Simulation summary

r2SCAN predicts that ScMgNi [Cmcm] has a magnetic moment of 0.00 μB/atom.

r2SCAN predicts that K$_3$NCl$_6$ [C2/m] has a density of 1.89 g/cm³, an energy above competing phases of 14 meV/atom and a cohesive energy of 2.89 eV/atom.

r2SCAN predicts that PdAs2 [Pa-3] has a volume of 18.3 Å³/atom. In experiments on PdAs2 (Pa-3), the volume is 17.87 Å³/atom (diffraction).

r2SCAN predicts that K$_2$CoSe$_2$ [Ibam] has a theoretical least direct gap of 1.57 eV.

r2SCAN gives CdAl2ThO6 [R32] a magnetic moment of 0.00 μB/atom.

r2SCANh gives Cu$_3$BS$_3$ [Cmc2$_1$] a theoretical least direct gap of 2.10 eV, a density of 4.87 g/cm³ and an energy above competing phases of 116 meV/atom.

r2SCAN predicts that Mg$_2$Sc$_3$SbO$_9$ [P3c1] has a formation energy of -3.09 eV/atom.

PBEsol+DMFT at 600 K with U = 5.5 eV predicts that Cs$_2$AgMgF$_6$ [P4/mmm] (u: 5.5, double counting: following, kelvin: 600) has a magnetic ions' share of the states at the poorer edge of the gap by DMFT, taken as 0 if there is no gap or a wide band sets it of 79 %.

r2SCAN+rVV10 gives PdTlPb [P4/mbm] (no spin) a shear modulus of 25 GPa and a Young's modulus of 68 GPa.

r2SCAN+rVV10 gives Nd$_2$GeS [I4$_1$/amd] (remark: 4f levels left out) a theoretical band gap of 0.00 eV.

HSE06 predicts that BeGeN$_2$ [P$\bar{3}$m1] has a theoretical band gap of 3.92 eV. As measured, BeGeN2 (Pmc21) has a band gap of 4.9 eV (powder, diffuse reflectance).

r2SCAN+U fit to orders predicts that Mn$_2$FeF$_6$ [C2/m] (transition: Curie) has a mean-field Curie temperature by the fit to orders of 94 K, a Curie-Weiss temperature by the fit to orders of -91 K, a magnon bandwidth by the fit to orders of 18 meV and a spin-wave stiffness by the fit to orders of 58 meV Å².

HSE06 predicts that Rb$_2$SrS$_2$ [Ibam] has a theoretical band gap of 3.14 eV.

PBEsol+DMFT at 600 K gives orthorhombic calcium ferrate(IV) (double counting: following, kelvin: 600) a magnetic ions' share of the states at the poorer edge of that gap of 13 %.

r2SCAN gives NiIr$_3$AlSi$_3$ [P2$_1$] (no spin) a formation energy of -0.67 eV/atom.

r2SCAN predicts that cubic zirconium trialuminide has a magnetic moment of 0.00 μB/atom.

PBEsol+DMFT at 600 K, paramagnetic predicts that LiCuO$_2$ [R$\bar{3}$m] (double counting: following, kelvin: 600) has a paramagnet's gap by DMFT of 2.3 eV, a paramagnet's largest lasting local moment along one axis by DMFT of 1.6 μB and a largest instantaneous local moment along one axis by DMFT of 1.68 μB.

r2SCAN+U+rVV10 predicts that Rb2Mo2OBr6 [I4/mmm] has a density of 4.12 g/cm³.

r2SCAN predicts that lanthanum orthotantalate [Cmc2$_1$] has an electronic permittivity by r2SCAN of 4.68. When LaTaO4 (monoclinic P21/c) is measured, the electronic permittivity is 4.63 (ceramic, 300 K, infrared reflectivity fit).

r2SCAN+rVV10 predicts that Li$_2$TcI$_6$ [C2/m] has a magnetic moment of 0.00 μB/atom.

an optimally tuned hybrid (PBE-based) predicts that Cs$_4$Cd$_2$Br$_3$Cl$_5$ [Pm] has a tuned share of exact exchange at short range of 48.4 % and a spread of the Wannier function that it's tuned on of 1.95 Å².

r2SCAN+U predicts that CdFeF$_4$ [P2/c] has a density of 5.40 g/cm³ and an energy above competing phases of 27 meV/atom.

r2SCAN+rVV10 gives NaFeN [P4/nmm] a density of 3.24 g/cm³, an energy above competing phases of 173 meV/atom, a cohesive energy of 3.67 eV/atom and a states at Fermi level of 0.45 per eV per atom.

a Pourbaix diagram (r2SCAN+rVV10, with tabulated energies of ions and oxides) gives PbCdSe$_2$ [P6$_3$mc] a largest driving force to decompose in water at pH 13 from −0.7 to 0.7 V of 0.65 eV per atom.

r2SCAN gives the (1 5 0) surface of WMoB [Cmcm] a surface energy of 3.12 J/m2.

r2SCAN predicts that Li$_2$VN$_2$ [Ibam] has a magnetic moment of 0.00 μB/atom.

r2SCANh predicts that PbMg(CO$_3$)$_2$ [R$\bar{3}$] has a volume of 11.6 Å³/atom.

r2SCAN gives Sr$_2$N$_3$ [Cc] (no spin) a formation energy of -0.56 eV/atom.

r2SCAN predicts that Co3TeO6 [R3] has a theoretical band gap of 0.56 eV.

PBE predicts that MgFeCo$_2$ [Fm$\bar{3}$m] has a magnetic moment of 1.21 μB/atom.

anisotropic Eliashberg theory in PBEsol predicts that NdSbTe [P4/nmm] has a superconducting temperature by anisotropic Eliashberg theory of 0.0 K.

r2SCAN predicts that MnRhCuSb [F$\bar{4}$3m] has a density of 9.33 g/cm³, a cohesive energy of 3.97 eV/atom and a states at Fermi level of 0.43 per eV per atom.